Simulation summary

PdFeCo3Ni3 (space group P4mm) / MACE-MPA-0 (machine-learned potential) / G_VRH: 90.97 GPa / E_VRH: 235.0 GPa / elastic tensor component C11: 262.2 GPa / elastic tensor component C12: 143.7 GPa / elastic tensor component C13: 151.8 GPa / elastic tensor component C33: 274.7 GPa
tetragonal WO3 (space group P4/ncc), at 2 GPa / HSE06@PBE / calculated min. direct gap: 2.783 eV; vs expt.: WO3 (P21/c) at ambient pressure: smallest direct gap 3.5 eV (direct optical gap, photoelectrochemical)
cubic perovskite LaAlO₃, uniaxial strain ∥ [110]: +1% / GW (G0W0@PBE) / calculated min. direct gap: 4.808 eV; vs expt.: unstrained LaAlO3 (R-3c): band gap 5.6 eV (single crystal, optical measurement)
Hf3 S5 Se1 (space group P3m1, trigonal) / PET-OMat-S+D3(BJ) (machine-learned potential) / E_form: -1.64 eV/atom
C1 O4 Si1 (space group Cmmm, orthorhombic), pressure: 20 GPa / LDA / average volume per atom: 6.4 A^3/atom
O3-NaScO₂ (space group R3̄m, rhombohedral) / r²SCAN+rVV10 / average volume per atom: 11.5 A^3/atom; vs expt.: volume 11.77 Å³/atom (diffraction)
C2 N3 Ti5 (space group I4/mmm, tetragonal), uniaxial strain ∥ [001]: +1.5% / PET-OMat-S (machine-learned potential) / average volume per atom: 9.9 A^3/atom
CrFeB (chromium iron boride) (space group Fmmm, orthorhombic) / PBE / average volume per atom: 9.0 A^3/atom
O2 Si1 (space group P2₁3, cubic), uniaxial strain ∥ [110]: +1.2% / PBEsol / crystallographic density Dx: 2.123 g/cm3 / average nearest-neighbour interatomic distance: 1.615 angstrom / shortest O–neighbor distance in the first coordination shell: 1.610 angstrom / d_max from O to its first coordination shell: 1.620 angstrom / average lateral strain: 0.279 %; vs expt.: unstrained O2 Si1 (amorphous, fused silica): density 2.21 g/cm³ (298 K)
BaIn₄ intermetallic (space group I4/mmm, tetragonal) / PBE / average volume per atom: 31.9 A^3/atom
PtCu (space group P4/mmm) / PBE / average vF: 4.204 10⁵ m/s
Ga4P3As (space group P-4m2), -0.8% biaxial strain in the (001) plane / GW (G0W0@PBEsol) / calculated min. direct gap: 1.905 eV